Computed values

CsGaCuAs2 (P-4m2) by PET-OMAD-S (machine-learned potential) -> average volume per atom 26.8 A^3/atom
CsRbSnF6 (P3m1), -1% biaxial strain in the (10-10) plane by PET-MAD-S 1.6 (machine-learned potential) -> average volume per atom 17.8 A^3/atom
β-Si3N4 (P63/m), at 4 GPa, started as P63/m by PBE+D3 -> average volume per atom 10.5 A^3/atom [measured: Si3N4 (P63/m) at ambient pressure: volume = 10.40 Å³/atom (295 K, diffraction)]
C15 NbCr2, (111) in-plane biaxial strain of -1% by PET-OMat-S (machine-learned potential) -> average volume per atom 13.9 A^3/atom [measured: unstrained NbCr2 (Fd-3m): volume = 14.13 Å³/atom (diffraction)]
TaSSe (P3m1) by optB88-vdW -> average volume per atom 21.2 A^3/atom
rubidium hydroxide (P2_1/m), (010) in-plane biaxial strain of -0.75% by DFT-LDA -> average volume per atom 14.8 A^3/atom
PbSbAsO6 (P312), +2% biaxial strain in the (0001) plane by PET-MAD-S 1.6 (machine-learned potential) -> average volume per atom 14.1 A^3/atom
Ga2AlN3 (R3) by DFT (r2SCAN) -> average volume per atom 11.1 A^3/atom
orthorhombic tridymite (silica) (C222_1) by DFT (PBEsol) -> average volume per atom 15.4 A^3/atom [measured: volume = 15.08 Å³/atom (diffraction)]
KMo2AgC2 (P-6m2), uniaxially strained by +1.5% along [0001] by RPBE -> average volume per atom 16.4 A^3/atom
CoNi3Si8 (P4/mmm) by DFT (PBEsol) -> average volume per atom 12.9 A^3/atom
GdErV2O8 (I-4m2) by CHGNet 0.3.0 (machine-learned potential) -> average volume per atom 13.9 A^3/atom
IrCoAl2 (P4/mmm) by SevenNet-l3i5 (machine-learned potential) -> average volume per atom 12.5 A^3/atom
calcium carbonate (Pnma) by DFT (PBEsol) -> average volume per atom 12.3 A^3/atom [measured: volume = 11.36 Å³/atom (diffraction)]
Cd2BiNTe6 (P31m) by MACE-MPA-0 (machine-learned potential) -> average volume per atom 29.5 A^3/atom
GeC7 (P-43m) by DFT (r2SCAN) -> average volume per atom 7.1 A^3/atom
CsTiBr3 (P63/mmc), +2% uniaxial strain along [1-100] by DFT (PBE) -> average volume per atom 33.6 A^3/atom [measured: unstrained CsTiBr3 (P63/mmc): volume = 32.27 Å³/atom (diffraction)]
Nb3ReS4Se4 (P3m1) by GFN1-xTB (tight binding) -> average volume per atom 17.0 A^3/atom
Ni3AgCu2Bi2 (Pmm2) by SevenNet-0 (machine-learned potential) -> average volume per atom 16.6 A^3/atom
GaB5N3P3 (P3m1), at 1.5 GPa by rev-vdW-DF2 -> average volume per atom 9.7 A^3/atom
cesium lead fluoride (Amm2) by SevenNet-0 (machine-learned potential) -> average volume per atom 23.1 A^3/atom [measured: CsPbF3 (Pm-3m): volume = 21.77 Å³/atom (diffraction)]
K6ZnTe4 (P6_3mc) by PET-OMat-S (machine-learned potential) -> average volume per atom 40.3 A^3/atom
In4GaAlN6 (Cm) by PET-MAD-S 1.6 (machine-learned potential) -> average volume per atom 13.9 A^3/atom
SrAl4 (I4/mmm), +1.6% biaxial strain in the (100) plane by PET-MAD-S 1.6 (machine-learned potential) -> average volume per atom 22.6 A^3/atom